1. tetragonal GaPtRuNb in No. 119: r2SCAN meta-GGA quadrupole coupling size (Ru) 24.2 MHz, highest NQR line (Ru) 7.25 MHz, field gradient Vzz (Ga) 3.29 ×10²¹ V/m², field gradient's asymmetry (Ga) 0.00, quadrupole coupling size (Ga) 13.6 MHz, highest NQR line (Ga) 6.81 MHz
2. hexagonal Ga₃PtPdRhSc₃ in No. 174: r2SCAN meta-GGA states at the Fermi level 0.68 per eV per atom
3. BaMg6In6 in Immm: r2SCAN meta-GGA (remark: metallic, and in good metals electrons carry most of the heat) bulk over shear modulus 1.57, longitudinal sound speed 3.93 km/s, transverse sound speed 2.31 km/s, mean sound speed 2.56 km/s, Debye temperature 260 K, minimum lattice thermal conductivity 0.55 W/(m K)
4. RbKTlCl3 in P21/m: r2SCAN+rVV10 electrons per atom (filled shells, Tl 6p) 0.8, electrons per atom (filled shells, Cl 3p) 5.7, band centre from the valence band top (filled shells, Cl 3p) -1.43 eV
5. CuNiS2 in P-4m2: r2SCAN meta-GGA quadrupole coupling size (Ni) 2.03 MHz, highest NQR line (Ni) 1.03 MHz, field gradient Vzz (S) 2.54 ×10²¹ V/m², field gradient's asymmetry (S) 0.47, quadrupole coupling size (S) 4.26 MHz, highest NQR line (S) 2.21 MHz
6. monoclinic Pa₂CeRb₂Te₆ in No. 12: HSE06 hybrid DFT computed band gap 0.1 eV
7. monoclinic C₈H₄N₈Tl₂ in No. 15: r2SCAN+rVV10 bulk modulus 21 GPa
8. monoclinic NpNd₂Rb₂S₆ in No. 12: r2SCAN+rVV10 hole mass (along a) 3.5 m_e, hole mass (along b) 45 m_e
9. Na2HgPdF8 in P2/m: HSE06 hybrid DFT computed least direct gap 3.87 eV, computed band gap with spin-orbit coupling 3.68 eV, computed least direct gap with spin-orbit coupling 3.82 eV
10. tetragonal Zn₄AuNi₅ in No. 123: r2SCAN meta-GGA interband ε2 (3 eV) 6.8, interband ε2 (5 eV) 6.7
11. C4H7CdIN2OS2 in P21/c: r2SCAN+rVV10 volume 14 Å³/atom; vs experiment: volume 14.53 Å³/atom (293 K, diffraction)
12. monoclinic BaSiO₃ in No. 15: r2SCAN meta-GGA electrons per atom (filled shells, Ba 5p) 5.9, band centre from the valence band top (filled shells, Ba 5p) -9.91 eV, electrons per atom (filled shells, Si 3p) 0.9, band centre from the valence band top (filled shells, Si 3p) -3.79 eV, electrons per atom (filled shells, O 2p) 5.3, band centre from the valence band top (filled shells, O 2p) -2.01 eV
13. RbHgRuBr6 in P312: r2SCAN+rVV10 electron mass (in the ab plane) 2.9 m_e, electron mass (along c) 22 m_e
14. Ba3Sn2As4 in C2/c: r2SCAN+rVV10 hole mass (at 13° from [10−1]) 0.90 m_e, hole mass (at 4° from [101]) 0.98 m_e, hole mass (along b) 2.0 m_e
15. hexagonal Sn₂Ni₃Ca in No. 194: r2SCAN meta-GGA mean Bader basin volume (Ca) 14.8 Å³, mean Bader basin volume (Ni) 15.1 Å³, mean Bader basin volume (Sn) 24.9 Å³
16. La4RhPt2 in C2/m: r2SCAN meta-GGA bulk modulus 46 GPa
17. orthorhombic InSbSe₃ in No. 62: r2SCAN+rVV10 hole mass (along b) 0.55 m_e, hole mass (along a) 1.4 m_e, hole mass (along c) 1.9 m_e
18. cubic BaB₆ in No. 221: r2SCAN meta-GGA mean Bader charge (Ba) 1.44 e, mean Bader charge (B) -0.24 e
19. monoclinic MnNiTb₂O₆ in No. 14: r2SCAN+U effective density of valence states at 300 K 5.9e+19 per cm³, distance to the next valence band of its spin 0.00 eV, distance to the valence top of the other spin 0.42 eV
20. Ca2MnPd3Sb4 in P-4m2: r2SCAN meta-GGA mean Bader basin volume (Ca) 15.2 Å³, mean Bader basin volume (Mn) 15.2 Å³, mean Bader basin volume (Pd) 23.4 Å³, mean Bader basin volume (Sb) 27.9 Å³
21. tetragonal BaSi₂As₂ in No. 105: r2SCAN+rVV10 elastic constant (C11) 122 GPa, elastic constant (C12) 21.1 GPa, elastic constant (C13) 35.8 GPa, elastic constant (C33) 105 GPa, elastic constant (C44) 40.8 GPa, elastic constant (C66) 29.6 GPa
22. tetragonal RhMoTiZr in No. 99: r2SCAN meta-GGA mean Bader charge (Zr) 1.31 e, mean Bader charge (Ti) 1.25 e, mean Bader charge (Mo) -1.09 e, mean Bader charge (Rh) -1.48 e
23. monoclinic Co₄Hf₃As₄ in No. 6: r2SCAN meta-GGA energy of formation -0.6 eV/atom
24. orthorhombic AgCa₂SbS₄ in No. 42: r2SCAN meta-GGA band centre from the valence band top (filled shells, S 3p) -3.07 eV